Simulation summary

Crystal & Symmetry & Case & Functional & Remark & Result & experimental value \\
\hline
Ag & Fm-3m & (311) facet, 4.9 Å film & DFT-LDA & - & calculated bandgap 0.00 eV & bulk Ag (Fm-3m): band gap = 0 eV (a metal, no gap) \\
Rb2NaP & P63/mmc & (10-10) facet, 4.6 Å film & r2SCAN+SOC & doubtful: it includes the strain energy of another functional's geometry & γ_surf 0.20 J/m² & - \\
MgZr3Pd12 & P4/mmm & neutral Zr vacancy (site 1 of 2), 32-atom cell, from the pure elements & r2SCAN+SOC & doubtful: it includes the strain energy of another functional's geometry & E_f 4.78 eV & - \\
TaMo3Se4Te4 & Cm & - & HSE06 hybrid DFT & - & density of states within about 0.4 eV of the Fermi energy 0.264 states/eV per atom & - \\
Ag3BrI2 & Cm & neutral Br vacancy, 30-atom cell, from the pure elements & DFT-LDA & - & E_f 2.53 eV & - \\
Sc4C2SbTe & P-6m2 & - & DFT (PBEsol) & without LO-TO splitting & highest optical phonon frequency at Γ 516 cm^-1 & - \\
LaCo2BP & I4mm & neutral antisite B on the P sublattice, 25-atom cell, from the pure elements & r2SCAN-L & doubtful: it includes the strain energy of another functional's geometry & E_f 1.47 eV & - \\
NaC2O2 & P21/c & neutral O vacancy (3-fold site), 40-atom cell, from the pure elements & DFT (PBEsol) & - & E_f 4.47 eV & - \\
Ca2CuF8 & C2/m & - & r2SCAN meta-GGA & - & lattice parameter a 9.480 angstrom; b-axis length 7.189 angstrom; c-axis lattice parameter 4.439 angstrom; density ρ 3.457 g cm⁻³; average nearest-neighbour interatomic distance 1.976 angstrom; lattice angle β of the conventional cell 110.1 degrees & - \\
AgTaSe3 & Cmcm & - & DFT-LDA & - & density of states within about 0.4 eV of the Fermi energy 0.126 states/eV per atom & - \\
Cu2ZrS3 & - & 2D form & DFT (PBEsol) & - & electron affinity 4.72 eV & - \\
Ra2LaMoO6 & I4/mmm & - & r2SCAN meta-GGA & - & density of states within about 0.4 eV of the Fermi energy 0.424 states/eV per atom & - \\
MgTe & R3m & substitutional In on the Mg site (site 1 of 3), 1 in 21 & DFT (PBEsol) & doubtful: the moment doesn't fit the electron count, so bands are partly filled on this k-mesh & net spin magnetization integrated over the cell 0.750 μ_B; largest local magnetic moment (spin contribution) 0.177 μ_B & - \\
Mg5Al9 & R-3m & substitutional Zn on the Al site (site 1 of 3), 1 in 36 & DFT-LDA & - & density of states within about 0.4 eV of the Fermi energy 0.403 states/eV per atom & - \\
Ta2TiC3 & P-3m1 & neutral C vacancy (site 3 of 4), 48-atom cell, from the pure elements & r2SCAN meta-GGA & - & E_f 1.10 eV & - \\
zinc blende AlSb & - & substitutional Pb on the Al site, 1 in 27 & AM05 & - & calculated largest E_g near the Fermi energy 0.230 eV; calculated gap between the highest occupied and lowest unoccupied levels 0.000 eV & undoped AlSb (F-43m): band gap = 1.6 eV \\
Hf4TiC2N3 & Immm & - & DFT (PBEsol) & - & density of states within about 0.2 eV of the Fermi energy 0.314 states/eV per atom; isotropic shear modulus μ (Hill approximation) 192.3 GPa; VRH Young's modulus 465.5 GPa; isotropic Poisson ratio (VRH) 0.210; longitudinal wave speed c_L in a polycrystal 6.588 km s⁻¹; v_t (polycrystal) 3.990 km s⁻¹ & - \\
ScHfSn & - & (100) thin film, about 8 Å thick ({110} on the underlying tetragonal axes) & HSE12 & - & density of states within about 0.2 eV of the Fermi energy 0.659 states/eV per atom & - \\
SnGeSe4 & P2/m & sheet, 1 layer & DFT-LDA & - & electron affinity 5.57 eV & - \\
LaAu3In4 & P4/mmm & - & HSEsol & - & density of states within about 0.4 eV of the Fermi energy 0.350 states/eV per atom & - \\
ScAlGe & P4/nmm & neutral Sc interstitial, 24-atom cell & r2SCAN meta-GGA & - & maximum displacement of a host atom from its unrelaxed position 0.293 angstrom & - \\
full-Heusler NbNi2Sn & - & (110) facet, 10.8 Å film & HSE12s & doubtful: it includes the strain energy of another functional's geometry & γ_surf 1.84 J/m² & - \\
ScNiCu & I4mm & (110) facet, 6.8 Å film & r2SCAN meta-GGA & - & density of states within about 0.2 eV of the Fermi energy 0.644 states/eV per atom & - \\
AgCu7 & I4/mmm & (100) facet, 9.1 Å film & HSE06 hybrid DFT & - & E_vac − E_F 4.22 eV & - \\
MgTiPd14 & P4/mmm & neutral Mg-on-Pd antisite (site 2 of 5), 32-atom cell & TM & doubtful: the average over energy may be far from the value at the Fermi level itself, and can even change the other way & density of states within about 0.4 eV of the Fermi energy 0.984 states/eV per atom & - \\
Mg2TiO4 & P4122 & - & HSE06 hybrid DFT & - & E_f -3.07 eV/atom & Mg2TiO4 (Fd-3m): formation enthalpy = -3.2046 eV/atom (298 K) \\
CsMoTeO6 & P312 & (11-20) facet, 8.0 Å film & r2SCAN meta-GGA & - & average nearest-neighbour interatomic distance 1.989 angstrom; slab thickness between the outermost nuclei 8.334 angstrom; min. internuclear distance 1.696 angstrom & - \\
Zn3SSeTe & Imm2 & (100) facet, 10.1 Å film & DFT (PBEsol) & - & electron affinity 3.78 eV & - \\
L12 TiPd3 & Pm-3m & - & N12 & - & density of states within about 0.4 eV of the Fermi energy 0.945 states/eV per atom & - \\
K2H2MnOF5 & P21/m & substitutional P on the O site, 1 in 4 & HSE06 hybrid DFT & not the ground state & substitution energy 5.02 eV & - \\
La2FeIr3P4 & P-4m2 & - & PBEsol+DMFT & - & maximum PM-phase persistent d-shell moment 0.948 μ_B; highest instantaneous on-site magnetic moment of the d electrons 1.940 μ_B & - \\
Mg2WMoO6 & R3 & substitutional Sb on the Mg site (site 1 of 2), 1 in 8 & HSE06 hybrid DFT & - & density of states within about 0.4 eV of the Fermi energy 0.034 states/eV per atom; spin polarisation near the Fermi level -99.69 %; net spin magnetization integrated over the cell 7 μ_B; largest local magnetic moment (spin contribution) 1.885 μ_B & - \\